Relaxed structures from a DFT study of Pb on C's site in Si2CN4 (Aea2)

They can include metastable forms and reference structures, such as a clean host or a free molecule. Learned potentials proposed many of the starting structures, and made any amorphous part.

A periodic cell (C23N96PbSi48, charge -2), relaxed in r2SCAN with forces of up to 0.10 eV/Å left:
168
Lattice="0 -13.9259 0 0 0 -14.5487 10.9346 -6.963 -7.2743" pbc="T T T"
N 10.668 -19.615 -21.546
N 10.287 -16.963 -21.109
N 9.791 -8.811 -20.969
Si 8.921 -9.699 -19.667
Si 7.663 -18.163 -19.388
Si 10.379 -16.744 -19.426
N 10.668 -15.139 -18.986
C 8.166 -7.027 -18.979
N 7.872 -5.845 -19.01
N 8.402 -8.198 -18.838
N 8.88 -17.163 -18.669
N 7.538 -10.626 -18.725
N 10.279 -10.29 -18.651
Si 7.703 -11.024 -17.089
Si 8.719 -16.717 -17.018
Si 4.934 -9.751 -17.018
Si 10.427 -9.82 -17.033
Si 5.996 -4.114 -16.984
N 8.333 -15.086 -16.776
C 8.197 -13.882 -16.836
N 8.053 -12.686 -16.83
N 10.857 -8.185 -16.791
N 5.249 -8.113 -16.732
C 5.442 -6.924 -16.748
N 5.617 -5.733 -16.693
N 6.184 -10.691 -16.281
N 3.426 -10.132 -16.264
N 7.506 -17.673 -16.236
N 10.228 -17.091 -16.249
N 8.926 -10.135 -16.239
N 4.782 -3.144 -16.225
Si 7.666 -18.055 -14.574
Si 10.387 -16.735 -14.577
Si 0.439 -11.211 -14.554
Si 6.014 -11.073 -14.617
Si 3.225 -9.806 -14.586
Si 8.761 -9.775 -14.579
Si 2.247 -4.176 -14.566
Si 4.938 -16.724 -14.548
C 5.481 -13.903 -14.358
N 5.651 -12.711 -14.38
C 2.824 -6.974 -14.383
N 2.829 -5.767 -14.421
N 5.313 -15.096 -14.276
N 10.764 -15.107 -14.312
N 2.839 -8.179 -14.294
N 8.396 -8.142 -14.304
C 8.218 -6.95 -14.346
N 8.042 -5.757 -14.325
Pb 0.662 -0.545 -14.129
N 4.77 -10.139 -13.86
N 6.16 -17.697 -13.809
N 8.881 -17.096 -13.815
N 2.035 -10.798 -13.845
N 7.522 -10.727 -13.84
N 10.264 -10.139 -13.799
N 0.726 -3.998 -13.814
N 3.428 -3.159 -13.788
Si 2.168 -11.12 -12.174
Si 7.655 -11.105 -12.167
Si 4.905 -9.78 -12.188
Si 8.728 -16.759 -12.131
Si 10.394 -9.796 -12.114
Si 0.597 -4.234 -12.109
Si 6.019 -4.151 -12.137
Si 3.31 -2.809 -12.106
N 8.318 -15.138 -11.869
C 8.148 -13.945 -11.925
N 7.967 -12.753 -11.927
N 5.246 -8.148 -11.918
C 5.432 -6.959 -11.938
C 10.911 -6.969 -11.893
N 5.61 -5.769 -11.9
C 2.804 -13.919 -11.815
N 2.552 -12.743 -11.839
N 10.733 -8.161 -11.828
C 0.072 -7.022 -11.768
N 3.037 -15.102 -11.742
N 0.436 -5.875 -11.734
N 7.536 -17.76 -11.386
N 10.244 -17.107 -11.393
N 0.677 -10.741 -11.401
N 6.144 -10.708 -11.439
N 3.402 -10.153 -11.424
N 8.888 -10.2 -11.376
N 2.105 -3.779 -11.369
N 4.828 -3.181 -11.369
Si 5.928 -11.13 -9.786
Si 7.678 -18.16 -9.708
Si 10.391 -16.779 -9.698
Si 4.987 -16.746 -9.693
N 5.364 -12.731 -9.728
Si 0.497 -11.115 -9.737
Si 8.695 -9.9 -9.675
Si 3.23 -9.791 -9.75
Si 2.243 -4.137 -9.694
C 5.384 -13.927 -9.582
N 10.653 -15.124 -9.463
N 0.115 -12.741 -9.471
N 2.842 -8.161 -9.504
C 8.144 -7.076 -9.481
C 2.75 -6.958 -9.486
N 7.957 -5.883 -9.5
C 0.012 -0.02 -9.529
N 5.389 -15.123 -9.403
N 8.297 -8.272 -9.445
N 2.662 -5.757 -9.406
N 6.174 -17.749 -8.952
N 8.89 -17.199 -8.957
N 7.448 -10.903 -9
N 2.017 -10.756 -8.983
N 4.75 -10.135 -9
N 3.46 -3.159 -8.954
N 10.208 -10.288 -8.935
N 0.724 -3.79 -8.95
N 7.173 -13.126 -7.399
Si 8.74 -16.839 -7.27
Si 7.489 -11.45 -7.335
Si 2.177 -11.099 -7.307
Si 4.912 -9.79 -7.318
Si 6.007 -4.173 -7.272
Si 0.558 -4.13 -7.28
Si 3.299 -2.804 -7.282
C 7.728 -14.184 -7.214
Si 10.177 -10.254 -7.19
C 2.734 -13.915 -7.054
C 5.401 -6.965 -7.063
N 8.232 -15.252 -6.992
N 2.912 -15.107 -7.014
N 2.549 -12.725 -7.034
N 5.264 -8.161 -7.05
C 0.009 -6.951 -7.05
N 0.189 -5.76 -6.998
N 5.506 -5.765 -7.021
N 6.096 -10.756 -6.566
N 0.666 -10.742 -6.553
N 3.385 -10.123 -6.572
N 7.533 -17.839 -6.527
N 8.86 -11.079 -6.463
N 2.076 -3.769 -6.532
N 4.816 -3.149 -6.534
Si 4.962 -16.695 -4.859
Si 0.525 -11.106 -4.874
Si 6.043 -11.031 -4.868
Si 3.253 -9.771 -4.892
Si 2.223 -4.126 -4.856
N 5.298 -15.06 -4.614
C 5.479 -13.863 -4.617
N 0.154 -12.74 -4.63
N 5.65 -12.672 -4.557
N 2.84 -8.147 -4.633
C 2.727 -6.948 -4.641
N 2.607 -5.749 -4.592
N 6.156 -17.674 -4.103
N 2.041 -10.742 -4.139
N 4.77 -10.092 -4.147
N 0.703 -3.781 -4.103
N 3.441 -3.158 -4.118
Si 2.187 -11.078 -2.451
Si 0.557 -4.173 -2.427
Si 3.275 -2.795 -2.444
C 2.768 -13.893 -2.258
N 2.943 -15.085 -2.24
N 2.589 -12.705 -2.209
C 0.018 -6.996 -2.212
N 0.321 -5.828 -2.188
N 0.701 -10.724 -1.695
N 2.061 -3.749 -1.684

A periodic cell (C23N96PbSi48, charge -4), relaxed in r2SCAN:
168
Lattice="0 -13.9259 0 0 0 -14.5487 10.9346 -6.963 -7.2743" pbc="T T T"
N 10.206 -16.933 -21.089
Si 8.786 -9.642 -19.461
C 8.601 -6.875 -19.499
Si 7.678 -18.21 -19.369
Si 10.325 -16.676 -19.387
C 10.913 -13.888 -19.056
N 10.525 -15.027 -19.049
N 8.399 -8.099 -19.045
N 7.932 -5.852 -18.973
N 8.817 -17.078 -18.65
N 7.551 -10.716 -18.707
N 10.251 -10.218 -18.661
Si 5.005 -9.749 -17.052
Si 8.695 -16.737 -16.986
Si 7.717 -11.07 -17.048
Si 10.431 -9.772 -17.035
Si 5.979 -4.158 -16.991
N 5.511 -8.145 -16.948
C 8.209 -13.908 -16.75
N 8.097 -12.706 -16.765
N 10.879 -8.16 -16.75
C 5.542 -6.948 -16.832
N 8.319 -15.108 -16.66
N 5.542 -5.754 -16.635
N 6.195 -10.737 -16.273
N 3.485 -10.02 -16.271
N 7.48 -17.694 -16.218
N 10.208 -17.101 -16.217
N 8.928 -10.129 -16.244
N 4.775 -3.151 -16.236
Si 7.638 -18.072 -14.56
Si 10.376 -16.758 -14.554
Si 4.928 -16.72 -14.561
Si 6.035 -11.092 -14.598
Si 8.766 -9.78 -14.58
Si 3.417 -9.496 -14.603
N 3.707 -7.816 -14.646
C 3.206 -6.732 -14.472
Si 2.198 -4.07 -14.54
C 5.548 -13.925 -14.352
Si 0.722 -10.771 -14.447
N 5.43 -15.123 -14.312
N 10.757 -15.127 -14.262
C 10.93 -13.934 -14.315
N 5.703 -12.73 -14.337
N 8.404 -8.152 -14.285
C 8.214 -6.961 -14.329
N 8.034 -5.77 -14.294
N 2.77 -5.634 -14.255
N 0.18 -1.34 -14.055
N 6.12 -17.733 -13.813
N 8.864 -17.113 -13.795
N 7.552 -10.75 -13.832
N 4.833 -10.153 -13.837
N 10.274 -10.142 -13.812
N 0.653 -3.996 -13.845
N 3.402 -3.048 -13.809
N 2.055 -9.909 -13.749
N 1.078 -12.162 -13.598
Si 1.973 -11.237 -12.378
Si 7.677 -11.105 -12.153
Si 0.554 -4.159 -12.153
Si 8.714 -16.765 -12.119
Si 4.879 -9.86 -12.143
Si 10.416 -9.797 -12.129
Si 5.968 -4.187 -12.143
Si 3.265 -2.718 -12.122
N 8.36 -15.131 -11.857
C 8.211 -13.936 -11.911
N 8.069 -12.739 -11.909
N 5.283 -8.214 -11.854
N 10.79 -8.164 -11.874
C 5.45 -7.023 -11.913
N 5.626 -5.824 -11.914
N 3.09 -15.035 -11.744
C 2.778 -13.86 -11.669
N 0.356 -5.784 -11.7
N 2.554 -12.691 -11.488
N 7.485 -17.722 -11.394
N 10.232 -17.127 -11.368
N 6.161 -10.781 -11.408
N 0.647 -10.599 -11.354
N 3.391 -10.254 -11.442
N 8.899 -10.155 -11.396
N 2.059 -3.716 -11.396
N 4.774 -3.215 -11.384
Si 3.229 -9.856 -9.809
Si 7.644 -18.107 -9.72
Si 4.934 -16.774 -9.715
Si 10.385 -16.762 -9.681
Si 0.499 -11.083 -9.747
Si 5.994 -11.131 -9.732
Si 8.752 -9.825 -9.698
Si 2.209 -4.16 -9.745
C 2.74 -6.995 -9.551
C 8.133 -7.016 -9.552
N 7.891 -5.837 -9.605
N 10.639 -15.1 -9.463
C 5.474 -13.959 -9.485
C 0.005 -13.914 -9.515
C 10.922 -13.926 -9.485
N 5.651 -12.769 -9.473
N 0.09 -12.711 -9.451
N 2.879 -8.193 -9.54
N 8.323 -8.203 -9.482
N 2.61 -5.791 -9.495
N 5.311 -15.152 -9.429
N 6.146 -17.729 -8.953
N 8.874 -17.175 -8.962
N 7.506 -10.781 -8.985
N 2.006 -10.743 -8.957
N 4.748 -10.187 -8.996
N 10.239 -10.183 -8.959
N 0.706 -3.794 -8.967
N 3.425 -3.208 -8.959
Si 8.683 -16.776 -7.281
Si 2.176 -11.106 -7.302
Si 7.694 -11.11 -7.294
Si 4.922 -9.809 -7.327
Si 5.996 -4.163 -7.27
Si 0.547 -4.146 -7.301
Si 3.27 -2.833 -7.293
N 8.132 -15.17 -7.158
Si 10.478 -9.708 -7.226
N 2.874 -15.128 -7.057
C 8.077 -13.966 -7.128
C 2.712 -13.932 -7.068
N 7.988 -12.765 -7.059
N 5.267 -8.173 -7.086
C 5.421 -6.977 -7.088
N 5.539 -5.778 -7.057
N 2.55 -12.738 -7.013
N 0.17 -5.778 -7.025
Pb 10.074 -6.468 -6.892
N 6.147 -10.76 -6.578
N 3.406 -10.153 -6.555
N 8.895 -10.173 -6.567
N 7.493 -17.76 -6.519
N 0.67 -10.751 -6.52
N 2.055 -3.795 -6.532
N 4.775 -3.177 -6.534
Si 4.95 -16.743 -4.856
Si 6.056 -11.088 -4.894
Si 3.28 -9.792 -4.878
Si 0.541 -11.101 -4.837
Si 2.217 -4.133 -4.849
C 5.499 -13.915 -4.652
N 5.306 -15.106 -4.629
C 0.027 -13.933 -4.611
N 0.203 -12.741 -4.578
N 5.686 -12.726 -4.619
N 2.931 -8.148 -4.636
C 2.778 -6.953 -4.643
N 2.622 -5.758 -4.599
N 4.791 -10.171 -4.156
N 6.131 -17.719 -4.106
N 2.047 -10.711 -4.095
N 0.698 -3.8 -4.109
N 3.414 -3.139 -4.112
Si 2.241 -11.022 -2.392
Si 0.54 -4.128 -2.41
Si 3.265 -2.764 -2.429
N 2.948 -15.046 -2.208
C 2.784 -13.85 -2.202
N 2.663 -12.65 -2.187
N 0.27 -5.792 -2.197
N 0.73 -10.656 -1.654
N 2.053 -3.731 -1.685

A periodic cell (C23N96PbSi48, charge -3, atomic moments summing to 0.5 μB), relaxed in r2SCAN:
168
Lattice="0 -13.9259 0 0 0 -14.5487 10.9346 -6.963 -7.2743" pbc="T T T"
N 10.711 -19.591 -21.444
N 10.281 -16.933 -21.115
N 9.859 -8.761 -20.908
Si 8.948 -9.666 -19.658
Si 7.659 -18.161 -19.392
Si 10.377 -16.74 -19.426
N 10.623 -15.124 -18.98
C 8.16 -7.022 -18.966
N 7.844 -5.846 -19.021
N 8.399 -8.189 -18.804
N 8.873 -17.166 -18.669
N 7.537 -10.618 -18.719
N 10.282 -10.29 -18.637
Si 7.7 -11.025 -17.086
Si 8.719 -16.72 -17.018
Si 10.429 -9.813 -17.023
Si 4.934 -9.75 -17.008
Si 5.995 -4.11 -16.988
N 8.324 -15.09 -16.774
C 8.191 -13.885 -16.833
N 8.049 -12.689 -16.827
N 10.849 -8.183 -16.75
C 10.933 -6.98 -16.788
C 5.446 -6.922 -16.754
N 5.263 -8.112 -16.741
N 5.616 -5.729 -16.699
N 6.181 -10.693 -16.274
N 3.423 -10.117 -16.259
N 7.504 -17.674 -16.233
N 10.226 -17.093 -16.245
N 8.924 -10.141 -16.234
N 4.782 -3.151 -16.223
Si 7.663 -18.055 -14.57
Si 10.383 -16.739 -14.575
Si 6.008 -11.075 -14.608
Si 3.227 -9.796 -14.572
Si 8.755 -9.78 -14.577
Si 2.251 -4.146 -14.556
Si 4.936 -16.722 -14.544
Si 0.447 -11.198 -14.526
C 5.496 -13.907 -14.359
N 5.652 -12.712 -14.372
C 2.838 -6.95 -14.39
N 2.826 -5.743 -14.425
N 5.363 -15.104 -14.303
N 10.758 -15.109 -14.304
N 2.877 -8.154 -14.31
N 8.386 -8.148 -14.29
C 8.218 -6.955 -14.343
N 8.05 -5.76 -14.331
Pb 0.786 -0.518 -14.135
N 4.776 -10.13 -13.853
N 6.156 -17.705 -13.808
N 8.878 -17.095 -13.808
N 2.035 -10.767 -13.841
N 7.521 -10.733 -13.832
N 10.26 -10.136 -13.794
N 0.726 -3.985 -13.814
N 3.43 -3.136 -13.789
Si 2.159 -11.197 -12.175
Si 7.65 -11.101 -12.157
Si 4.886 -9.792 -12.172
Si 8.718 -16.757 -12.126
C 2.497 -13.989 -12.091
Si 10.389 -9.791 -12.109
Si 0.602 -4.225 -12.108
Si 5.997 -4.151 -12.132
Si 3.279 -2.735 -12.097
N 8.311 -15.134 -11.871
C 8.15 -13.94 -11.919
N 7.987 -12.746 -11.915
N 5.244 -8.158 -11.898
C 5.434 -6.97 -11.928
C 10.907 -6.962 -11.888
N 5.626 -5.78 -11.901
N 2.555 -12.762 -11.772
N 10.726 -8.154 -11.838
C 0.045 -7.013 -11.774
N 0.42 -5.87 -11.753
N 3.051 -15.067 -11.69
N 7.523 -17.753 -11.384
N 10.235 -17.099 -11.386
N 0.673 -10.715 -11.397
N 6.138 -10.718 -11.432
N 3.386 -10.164 -11.428
N 8.883 -10.187 -11.369
N 2.108 -3.791 -11.37
N 4.811 -3.179 -11.375
Si 5.925 -11.14 -9.78
Si 3.219 -9.803 -9.762
Si 7.67 -18.139 -9.703
Si 10.388 -16.77 -9.691
Si 4.966 -16.739 -9.705
N 5.392 -12.742 -9.694
Si 0.496 -11.119 -9.749
Si 8.69 -9.881 -9.667
Si 2.239 -4.143 -9.701
C 5.388 -13.939 -9.563
N 10.656 -15.109 -9.474
N 0.075 -12.736 -9.466
N 2.832 -8.171 -9.496
C 8.147 -7.054 -9.475
C 2.733 -6.968 -9.48
N 7.976 -5.86 -9.491
N 5.395 -15.134 -9.374
N 8.281 -8.253 -9.444
N 2.636 -5.768 -9.396
N 6.161 -17.744 -8.955
N 8.881 -17.174 -8.956
N 7.446 -10.885 -8.997
N 2.008 -10.757 -8.978
N 4.74 -10.146 -8.999
N 10.205 -10.254 -8.928
N 0.723 -3.789 -8.942
N 3.453 -3.176 -8.944
N 7.204 -13.09 -7.372
Si 8.735 -16.824 -7.267
Si 7.498 -11.412 -7.329
Si 2.169 -11.103 -7.307
Si 4.9 -9.79 -7.322
Si 6.001 -4.167 -7.277
Si 0.553 -4.131 -7.276
Si 3.292 -2.807 -7.28
C 7.732 -14.162 -7.199
Si 10.199 -10.181 -7.178
C 2.72 -13.919 -7.052
N 5.238 -8.155 -7.061
C 5.387 -6.96 -7.07
N 8.204 -15.246 -6.984
N 2.897 -15.11 -7.016
N 2.534 -12.728 -7.018
C 0.003 -6.953 -7.041
N 0.182 -5.761 -6.985
N 5.502 -5.761 -7.022
N 6.094 -10.739 -6.562
N 3.379 -10.127 -6.563
N 7.526 -17.831 -6.53
N 8.863 -11.004 -6.468
N 0.659 -10.746 -6.544
N 2.066 -3.769 -6.521
N 4.811 -3.145 -6.535
Si 4.958 -16.69 -4.863
Si 0.517 -11.098 -4.863
Si 6.047 -11.022 -4.866
Si 3.251 -9.775 -4.884
Si 2.219 -4.12 -4.846
N 5.292 -15.053 -4.627
C 5.476 -13.856 -4.626
N 0.152 -12.733 -4.613
N 5.652 -12.666 -4.566
N 2.85 -8.144 -4.637
C 2.722 -6.946 -4.636
N 2.587 -5.749 -4.579
N 6.154 -17.664 -4.106
N 2.034 -10.735 -4.129
N 4.766 -10.098 -4.135
N 0.699 -3.769 -4.093
N 3.44 -3.154 -4.115
Si 2.181 -11.067 -2.436
Si 0.55 -4.148 -2.412
Si 3.28 -2.787 -2.44
N 2.984 -15.067 -2.275
C 2.781 -13.88 -2.269
N 2.594 -12.693 -2.215
C 0.011 -6.978 -2.211
N 0.303 -5.806 -2.181
N 0.694 -10.713 -1.687
N 2.057 -3.73 -1.681

A periodic cell (C23N96PbSi48, charge -1, atomic moments summing to 0.7 μB), relaxed in r2SCAN:
168
Lattice="0 -13.9259 0 0 0 -14.5487 10.9346 -6.963 -7.2743" pbc="T T T"
N 10.773 -19.586 -21.561
N 10.274 -17.032 -21.092
N 9.92 -8.81 -20.938
Si 8.914 -9.752 -19.629
Si 7.658 -18.166 -19.382
Si 10.382 -16.777 -19.406
C 8.141 -7.051 -19.054
N 10.691 -15.168 -19.021
N 8.324 -8.237 -18.954
N 7.914 -5.857 -19.047
N 8.884 -17.185 -18.657
N 7.555 -10.681 -18.709
N 10.292 -10.303 -18.647
Si 7.711 -11.061 -17.065
Si 8.724 -16.74 -17.002
Si 4.961 -9.753 -17.007
Si 10.434 -9.834 -17.021
Si 5.997 -4.122 -16.976
N 8.337 -15.112 -16.773
C 8.205 -13.908 -16.81
N 8.066 -12.712 -16.785
N 10.845 -8.194 -16.817
N 5.277 -8.122 -16.705
C 5.451 -6.93 -16.732
N 5.605 -5.736 -16.688
N 6.196 -10.708 -16.268
N 3.449 -10.138 -16.257
N 7.51 -17.696 -16.226
N 10.24 -17.108 -16.245
N 8.933 -10.152 -16.235
N 4.789 -3.144 -16.217
Si 7.675 -18.069 -14.561
Si 10.396 -16.737 -14.572
Si 0.509 -11.125 -14.565
Si 6.031 -11.088 -14.603
Si 3.265 -9.805 -14.58
Si 8.766 -9.786 -14.573
Si 2.271 -4.2 -14.562
Si 4.949 -16.726 -14.539
N 5.65 -12.72 -14.367
C 2.855 -6.984 -14.377
N 2.871 -5.778 -14.416
N 10.769 -15.108 -14.316
C 5.486 -13.912 -14.336
N 2.855 -8.188 -14.284
N 8.387 -8.158 -14.3
C 8.219 -6.964 -14.334
N 8.049 -5.77 -14.304
N 5.315 -15.103 -14.243
Pb 0.657 -0.554 -14.072
N 6.164 -17.707 -13.803
N 8.89 -17.102 -13.807
N 2.063 -10.788 -13.833
N 7.538 -10.747 -13.827
N 4.793 -10.144 -13.846
N 10.273 -10.134 -13.794
N 0.744 -4.04 -13.805
N 3.426 -3.157 -13.785
Si 2.192 -11.119 -12.156
Si 7.67 -11.116 -12.152
Si 4.927 -9.782 -12.173
Si 8.733 -16.765 -12.125
Si 10.403 -9.79 -12.109
Si 0.613 -4.261 -12.091
Si 6.025 -4.158 -12.13
Si 3.316 -2.826 -12.098
N 8.319 -15.148 -11.857
C 8.159 -13.953 -11.906
N 2.561 -12.751 -11.863
N 7.986 -12.76 -11.896
N 5.262 -8.151 -11.906
C 5.442 -6.961 -11.919
C 10.926 -6.966 -11.882
N 5.61 -5.77 -11.874
N 2.998 -15.119 -11.765
C 2.804 -13.928 -11.826
N 10.736 -8.156 -11.817
C 0.08 -7.047 -11.774
N 0.426 -5.895 -11.72
N 7.543 -17.768 -11.377
N 10.254 -17.11 -11.388
N 0.688 -10.768 -11.395
N 6.156 -10.72 -11.427
N 3.42 -10.16 -11.411
N 8.899 -10.198 -11.363
N 2.113 -3.796 -11.357
N 4.836 -3.173 -11.366
Si 5.939 -11.135 -9.776
Si 7.683 -18.166 -9.702
Si 10.392 -16.772 -9.704
Si 4.993 -16.748 -9.686
N 5.378 -12.734 -9.688
Si 0.517 -11.129 -9.721
Si 8.707 -9.901 -9.667
Si 3.244 -9.786 -9.738
Si 2.256 -4.143 -9.676
C 5.4 -13.932 -9.559
N 0.141 -12.755 -9.451
N 2.844 -8.161 -9.499
C 8.161 -7.08 -9.458
C 2.758 -6.958 -9.472
N 7.973 -5.888 -9.484
C 0.02 -0.03 -9.525
N 5.404 -15.13 -9.394
N 10.642 -15.122 -9.445
N 8.328 -8.274 -9.398
N 2.676 -5.757 -9.384
N 7.46 -10.902 -8.992
N 2.035 -10.759 -8.976
N 4.765 -10.133 -8.992
N 6.18 -17.753 -8.945
N 8.905 -17.215 -8.949
N 10.227 -10.29 -8.925
N 0.735 -3.791 -8.939
N 3.466 -3.154 -8.944
Si 8.734 -16.85 -7.271
N 7.257 -13.109 -7.348
Si 7.48 -11.427 -7.332
Si 2.192 -11.093 -7.296
Si 4.92 -9.786 -7.311
Si 6.002 -4.176 -7.266
Si 0.567 -4.133 -7.266
Si 3.305 -2.793 -7.271
C 7.793 -14.178 -7.183
Si 10.235 -10.265 -7.194
C 5.412 -6.966 -7.052
N 8.284 -15.255 -6.977
N 2.923 -15.097 -7.012
C 2.749 -13.904 -7.04
N 2.571 -12.713 -7.007
N 5.299 -8.165 -7.04
C 0.018 -6.953 -7.041
N 0.202 -5.762 -6.977
N 5.505 -5.766 -7.006
N 6.093 -10.766 -6.553
N 3.394 -10.102 -6.562
N 7.533 -17.842 -6.521
N 8.842 -10.956 -6.475
N 0.675 -10.743 -6.547
N 2.083 -3.761 -6.522
N 4.822 -3.145 -6.526
Si 0.538 -11.105 -4.871
Si 6.045 -11.049 -4.854
Si 3.269 -9.757 -4.881
Si 4.968 -16.698 -4.85
Si 2.235 -4.116 -4.847
N 5.321 -15.071 -4.588
C 5.481 -13.872 -4.598
N 0.18 -12.738 -4.612
N 2.869 -8.133 -4.614
C 2.749 -6.934 -4.623
N 2.624 -5.736 -4.572
N 5.633 -12.679 -4.542
N 6.156 -17.691 -4.099
N 2.056 -10.733 -4.135
N 4.787 -10.091 -4.134
N 0.712 -3.774 -4.096
N 3.443 -3.136 -4.104
Si 2.212 -11.071 -2.456
Si 0.572 -4.179 -2.429
Si 3.281 -2.793 -2.428
N 2.907 -15.092 -2.165
C 2.752 -13.897 -2.232
N 2.571 -12.708 -2.21
C 0.015 -6.996 -2.206
N 0.323 -5.83 -2.186
N 0.726 -10.692 -1.694
N 2.069 -3.76 -1.672

A periodic cell (C23N96PbSi48, charge +1, atomic moments summing to 0.7 μB), relaxed in r2SCAN:
168
Lattice="0 -13.9259 0 0 0 -14.5487 10.9346 -6.963 -7.2743" pbc="T T T"
N 10.243 -17.187 -21.095
Si 7.659 -18.115 -19.395
Si 10.394 -16.803 -19.428
Si 8.733 -9.825 -19.415
N 8.478 -8.172 -19.266
N 10.765 -15.157 -19.225
C 8.228 -6.994 -19.203
N 7.978 -5.82 -19.087
N 8.887 -17.144 -18.663
N 7.482 -10.727 -18.657
N 10.215 -10.243 -18.625
Si 8.725 -16.747 -16.994
Si 7.654 -11.101 -16.984
Si 4.929 -9.759 -16.993
Si 10.388 -9.798 -16.971
Si 5.987 -4.131 -16.975
N 8.356 -15.116 -16.76
C 8.189 -13.923 -16.775
N 10.765 -8.168 -16.769
C 10.918 -6.972 -16.771
N 8.021 -12.729 -16.735
N 5.304 -8.134 -16.738
C 5.441 -6.936 -16.739
N 5.57 -5.738 -16.674
N 7.5 -17.697 -16.229
N 10.236 -17.102 -16.24
N 6.14 -10.73 -16.238
N 3.414 -10.117 -16.235
N 8.875 -10.142 -16.225
N 4.766 -3.138 -16.227
Si 7.668 -18.063 -14.556
Si 4.959 -16.707 -14.552
Si 10.392 -16.736 -14.565
Si 0.537 -11.213 -14.551
Si 5.986 -11.068 -14.562
Si 3.252 -9.779 -14.557
Si 8.723 -9.773 -14.553
Si 2.288 -4.136 -14.577
N 5.324 -15.085 -14.288
N 10.774 -15.115 -14.297
Pb 1.827 -14.316 -14.312
C 5.465 -13.886 -14.319
C 10.929 -13.92 -14.317
N 5.57 -12.688 -14.287
N 2.84 -8.147 -14.29
N 8.349 -8.15 -14.284
C 2.706 -6.954 -14.311
C 8.191 -6.955 -14.315
N 2.559 -5.751 -14.266
N 8.03 -5.761 -14.285
N 0.268 -12.855 -14.216
N 6.148 -17.696 -13.806
N 8.879 -17.09 -13.807
N 2.07 -10.788 -13.804
N 7.503 -10.746 -13.813
N 4.776 -10.09 -13.816
N 10.238 -10.132 -13.803
N 0.756 -3.713 -13.758
N 3.424 -3.11 -13.782
N 0.473 -2.103 -13.775
Si 8.73 -16.742 -12.128
Si 2.208 -11.095 -12.113
Si 7.649 -11.113 -12.142
Si 4.928 -9.758 -12.133
Si 10.388 -9.774 -12.127
Si 0.548 -4.178 -12.052
Si 6.008 -4.144 -12.131
Si 3.292 -2.812 -12.072
C 0.025 -7.01 -11.997
N 0.226 -5.816 -12.021
N 8.352 -15.12 -11.851
C 8.193 -13.926 -11.889
N 8.034 -12.731 -11.863
C 5.473 -6.955 -11.891
N 5.608 -5.758 -11.879
N 5.335 -8.15 -11.843
N 10.767 -8.156 -11.838
N 2.959 -15.1 -11.728
C 2.833 -13.894 -11.693
N 2.666 -12.702 -11.723
N 7.518 -17.722 -11.385
N 10.241 -17.111 -11.385
N 0.689 -10.762 -11.38
N 6.128 -10.759 -11.401
N 3.406 -10.093 -11.391
N 8.86 -10.131 -11.394
N 4.802 -3.178 -11.363
N 2.057 -3.771 -11.35
Si 7.669 -18.109 -9.717
Si 4.958 -16.754 -9.682
Si 10.412 -16.789 -9.703
Si 0.518 -11.116 -9.705
Si 5.956 -11.119 -9.73
Si 3.244 -9.766 -9.708
Si 8.69 -9.813 -9.72
Si 2.211 -4.135 -9.667
C 5.46 -13.936 -9.461
N 5.577 -12.737 -9.452
N 7.999 -5.827 -9.494
N 10.777 -15.155 -9.42
N 5.338 -15.134 -9.412
N 0.141 -12.741 -9.445
N 2.867 -8.15 -9.413
C 2.722 -6.955 -9.446
C 8.214 -7.008 -9.441
N 2.574 -5.759 -9.422
N 8.435 -8.193 -9.327
N 6.165 -17.738 -8.952
N 8.898 -17.167 -8.96
N 2.036 -10.753 -8.967
N 7.473 -10.781 -8.976
N 10.208 -10.239 -8.986
N 4.761 -10.135 -8.973
N 0.685 -3.78 -8.946
N 3.432 -3.164 -8.945
Si 8.732 -16.819 -7.285
Si 7.579 -11.196 -7.31
Si 2.186 -11.106 -7.29
Si 10.271 -9.965 -7.331
Si 4.913 -9.787 -7.296
Si 5.993 -4.17 -7.277
Si 0.523 -4.14 -7.272
Si 3.272 -2.804 -7.27
C 8.159 -14.004 -7.072
N 7.957 -12.814 -7.064
N 8.367 -15.188 -7.023
N 2.898 -15.111 -6.994
C 2.735 -13.917 -7.033
N 2.574 -12.723 -7.01
N 5.319 -8.177 -7.009
C 5.45 -6.979 -7.04
N 0.15 -5.762 -7.001
N 5.581 -5.782 -7.01
N 3.395 -10.121 -6.553
N 7.511 -17.773 -6.526
N 0.666 -10.756 -6.55
N 6.102 -10.786 -6.543
N 8.823 -10.261 -6.543
N 2.044 -3.775 -6.538
N 4.794 -3.169 -6.536
Si 4.946 -16.746 -4.863
Si 0.521 -11.102 -4.873
Si 5.972 -11.11 -4.857
Si 3.255 -9.758 -4.882
Si 2.196 -4.143 -4.872
C 0.005 -13.926 -4.611
C 5.463 -13.931 -4.599
N 0.188 -12.735 -4.587
N 5.632 -12.739 -4.582
N 2.917 -8.134 -4.601
C 2.736 -6.946 -4.623
N 2.559 -5.755 -4.577
N 5.288 -15.124 -4.543
N 6.149 -17.716 -4.103
N 2.027 -10.701 -4.135
N 4.759 -10.137 -4.116
N 0.681 -3.787 -4.111
N 3.427 -3.193 -4.126
Si 2.209 -11.061 -2.474
Si 0.548 -4.189 -2.452
Si 3.268 -2.811 -2.473
C 2.799 -13.89 -2.441
N 2.716 -12.695 -2.373
N 2.823 -15.099 -2.3
C 0.038 -7.005 -2.173
N 0.242 -5.813 -2.13
N 0.706 -10.789 -1.69
N 2.047 -3.748 -1.679
